Calculated properties

1. V2ZrC (Cmcm): r²SCAN electronic density of states near the Fermi level (within about 0.2 eV) 0.686 states/eV per atom
2. Y2La2Ge2O (I4/mmm): GGA-PBEsol electronic density of states near the Fermi level (within about 0.2 eV) 0.991 states/eV per atom, Voigt–Reuss–Hill shear modulus 41.93 GPa, Young's modulus E in the Hill approximation 107.2 GPa, elastic stiffness constant C11 162.9 GPa, elastic stiffness constant C12 52.93 GPa, elastic stiffness constant C13 40.03 GPa
3. Ti3Te4 (C2/m), at 4.5 gigapascals: GAM electronic density of states near the Fermi level (within about 0.2 eV) 0.769 states/eV per atom
4. Ni5Si3 (Cmmm): PET-OMat-S (machine-learned potential) formation enthalpy -0.5 eV per atom
5. Li2MoF6 (P312): HSE calculated band gap Eg 0.0 eV
6. IrBa2N6 (Fm-3m): MACE-MPA-0 (machine-learned potential) min. optical phonon freq. at Γ (imag. as negative) -263.6 cm⁻¹
7. beta-V2O5 (P21/m), +1% biaxial strain in the (001) plane: r2SCAN+D3(BJ) (remark: doubtful) electron effective mass 1.14 m_0
8. La3LuCo4Sn2 (Amm2): PET-OMat-S (machine-learned potential) bulk modulus B 68 GPa
9. Pb7Se3Te4 (R3m): MACE-MPA-0 (machine-learned potential) min. optical phonon freq. at Γ (imag. as negative) 19.78 cm⁻¹
10. HfAsO4F (C2/m): HSE06+BSE exciton binding energy (lowest direct state) 1.609 eV, optical gap (lowest bright exciton) 5.154 eV, n_BSE(589 nm) 1.871
11. TiCuS3 (P2_1/m): r2SCAN+rVV10 electronic density of states near the Fermi level (within about 0.2 eV) 0.336 states/eV per atom
12. FeNi2Pd4Co (P4mm): MACE-MPA-0 (machine-learned potential) bulk modulus B 177 GPa
13. AgErTe2 (P-42_1m), at 2 gigapascals: mBEEF total magnetic moment per atom 0.7 μB per atom
14. Al8Co (I4/mmm): BEEF-vdW V/N 15 Å³ per atom
15. B8P6SbAs (Amm2): evGW0@PBEsol calculated band gap Eg 1.6 eV
16. Cu5Rh (R32): HSE V/N 12 Å³ per atom
17. MoWS3Se, isolated sheet, uniaxial strain of +2% in the sheet plane, transverse to the shortest primitive vector: GGA-PBEsol electron effective mass 0.40 m_0
18. Au3SO4F (P-43m): r²SCAN mass per unit volume 9.109 g/cc, mean distance to the closest neighbouring atom 1.941 angstrom, length of lattice vector a 5.049 angstrom, average Au-site bond length (6 nearest neighbors) 2.514 angstrom
19. indium orthoniobate (InNbO4) (C2/c): LDA (remark: doubtful: it includes the strain energy of another functional's geometry) formation enthalpy -2.6 eV per atom
20. MoWNbSe6 (P3m1): rev-vdW-DF2 electronic density of states near the Fermi level (within about 0.2 eV) 0.331 states/eV per atom
21. La2MnIr4As3 (P-4m2): vdW-DF (remark: not the ground state) calculated band gap Eg 0.0 eV
22. zinc(II) oxide (ZnO) (P3m1), uniaxial [11-20] strain of +1.2%: LDA calculated band gap Eg 0.9 eV [experimental value: unstrained ZnO (P63mc): band gap = 3.28 eV (powder, 300 K, photoluminescence)]
23. TaMoW2 (Fm-3m): r²SCAN bulk modulus B 279 GPa
24. Pt2Pd2Rh (C2/m): r²SCAN electronic density of states near the Fermi level (within about 0.2 eV) 1.788 states/eV per atom